crystal; space group; case; theory; result; experiment
rhombohedral ordered ScGa0.5Al0.5O3; R3, rhombohedral; -; MACE-MPA-0 (machine-learned potential); atomic volume 10.6 Å³ per atom; -
cubic Al2Ni; Fm-3m, cubic; -; GGA-PBEsol; lowest Γ-point phonon frequency excluding acoustic modes (imaginary reported as negative) 277.7 1/cm; -
triclinic Li3AlAs2Mo2O14; P-1, triclinic; under uniaxial strain of +2.4% in the [001] direction; GGA-PBE; "lattice constant a 5.252 Å; unit cell dimension b 5.453 Å; lattice parameter c 9.820 Å; mass density 3.935 g/cm3; ⟨dNN⟩ 1.801 Å; min. Li–1NN distance 2.066 Å"; Li3AlAs2Mo2O14 (P-1): a = 5.213, b = 5.426, c = 9.474 Å (single crystal, 298 K, single-crystal X-ray diffraction, on the paper's own axes)
rhombohedral CdPbTe2; R3m, rhombohedral; -; HSE06@PBE; theoretical Eg^dir 1.895 eV; -
MoS2 (molybdenum disulfide); -; 2D form; r2SCAN meta-GGA; mean 2D Young's modulus 130.6 N/m; -
trigonal ordered CuGa0.5Al0.5O2; P-3m1, trigonal; uniaxially strained by +1% along [11-20], zero transverse strain; DFT-LDA; electron effective mass 0.54 m0; -
MoSeTe; P-6m2; +1.2% biaxial strain in the (0001) plane; DFT-LDA; atomic volume 21.8 Å³ per atom; -
tetragonal VHfO4; P-4m2, tetragonal; -; SevenNet-0 (machine-learned potential); atomic volume 10.4 Å³ per atom; -